TaV$_2$Si$_6$ (tantalum vanadium silicide) (space group C222) was studied in PBEsol (remark: without LO-TO splitting), where its highest-frequency Γ mode without LO–TO splitting equals 440 1/cm. Within HSE12+SOC, CaF2-type NiSi$_2$ is found to have a lowest ω$_{opt}$(Γ) (< 0 if imaginary) of 319.8 1/cm. SnSiO$_4$ (space group Pnc2) was studied in PBEsol, where its lowest ω$_{opt}$(Γ) (< 0 if imaginary) equals 160.5 1/cm, its average high-frequency dielectric constant equals 4.223 and its long-wavelength refractive index n$_∞$ averaged over polarisation directions equals 2.055. Li$_4$Te$_3$S (space group P1) was studied in evGW0@r²SCAN, where its theoretical electronic band gap equals 1.89 eV. Within mBEEF, Mg$_2$CuSi$_2$ (magnesium copper silicide) (space group P4/mbm) is found to have a mean atomic volume of 16.2 A^3/atom. Within PBEsol, the Ti-Cu-Al compound TiCu$_4$Al (space group Cmmm) is found to have a N(E) within ~0.2 eV of E$_F$ of 0.302 states/eV per atom, a polycrystalline shear modulus in the Voigt-Reuss-Hill approximation of 59.70 GPa, an isotropic Young's modulus in the Voigt–Reuss–Hill (VRH) scheme of 158.8 GPa, an orientationally averaged unscreened plasma frequency of 3.613 eV, an orientation-averaged ρλ product of 18.08 10⁻¹⁶ Ω m² and a VRH Poisson's ratio of 0.330. Co$_{10}$SiGe (space group C2/m) was studied in PBEsol (remark: doubtful: it relaxed to a cell whose proportions differ from the given one's by over 8%), where its net magnetic moment μ equals 0.99 μB per atom. Within MEAM (force field), the Mn-Ni compound MnNi$_7$ (space group Fm$\bar{3}$m) is found to have a mean atomic volume of 11.1 A^3/atom. Within r²SCAN, Y$_2$AgAuTe (yttrium silver gold telluride) (space group P$\bar{6}$m2) (pressurized to 6 GPa) is found to have a mean atomic volume of 24.7 A^3/atom. Within r²SCAN, MnFe$_2$Si (manganese iron silicide) (space group Fm$\bar{3}$m) (+1.5% [001] uniaxial strain) is found to have a mean atomic volume of 10.7 A^3/atom. Experiment gives unstrained MnFe2Si (Fm-3m) a volume of 10.92 Å³/atom (diffraction). B$_7$NSb$_6$ (space group R3) was studied in HSE06, where its theoretical direct band gap equals 2.280 eV. Y2LuAlO6 (space group R-3) (+2% biaxial strain in the (10-10) plane) was studied in r²SCAN, where its static relative permittivity equals 18.1. TiGe3N4O2 (space group P1) was studied in PBEsol, where its formation enthalpy equals -0.91 eV atom⁻¹. BaRhNiGa2 (space group I-4m2) was studied in rVV10, where its formation enthalpy equals -0.49 eV atom⁻¹. the V-Au compound V$_8$Au (space group I4/mmm) (+2% (001) biaxial strain, out-of-plane dimension fixed) was studied in PET-OMat-S (machine-learned potential), where its lowest ω$_{opt}$(Γ) (< 0 if imaginary) equals 96.40 1/cm. Within r²SCAN, VInBiF6 (space group P3) is found to have a lowest ω$_{opt}$(Γ) (< 0 if imaginary) of 72.97 1/cm. Within rVV10, Ge$_3$O$_4$ (space group P2$_1$/c) (uniaxially strained by +1.5% along [001], zero transverse strain) is found to have a lowest ω$_{opt}$(Γ) (< 0 if imaginary) of 94.10 1/cm. Within GLLB-SC, SrI$_2$ (strontium iodide) (space group R$\bar{3}$m) is found to have a theoretical direct band gap of 6.768 eV. Within N12, MgTi$_3$N (magnesium titanium nitride) (space group Pm$\bar{3}$m) is found to have a N(E) within ~0.2 eV of E$_F$ of 0.619 states/eV per atom, an orientationally averaged unscreened plasma frequency of 3.068 eV and an orientation-averaged ρλ product of 15.71 10⁻¹⁶ Ω m². Within PBEsol, AgCNSe (space group Pnnm) is found to have a formation enthalpy of 0.36 eV atom⁻¹. Within HSE06, HfIn$_2$Br$_2$I$_4$ (space group C2/m) is found to have a density of 4.904 g/cm^3, an average nearest-neighbor distance ⟨d$_{NN}$⟩ of 2.900 angstrom, a unit-cell edge length a of 13.59 angstrom, a cell length b of 8.163 angstrom, a c-axis length of 8.160 angstrom and a lattice angle β of the conventional cell of 126.4 °. the Ti-In compound TiIn (space group P4/mmm) was studied in PBEsol, where its ab-plane ρ × λ equals 10.16 10⁻¹⁶ Ω m² and its product of resistivity and electron mean free path along the c direction equals 15.34 10⁻¹⁶ Ω m². Within MACE-MPA-0 (machine-learned potential), the Ti-Rh-Cu compound TiRhCu (space group C2/c) (+4.5% (010) biaxial strain) (remark: without LO-TO splitting) is found to have a highest-frequency Γ mode without LO–TO splitting of 241 1/cm. Within r²SCAN, Sr$_2$HgI$_4$ (strontium mercury iodide) (space group R$\bar{3}$m) is found to have an electron effective mass m* of 0.83 mₑ.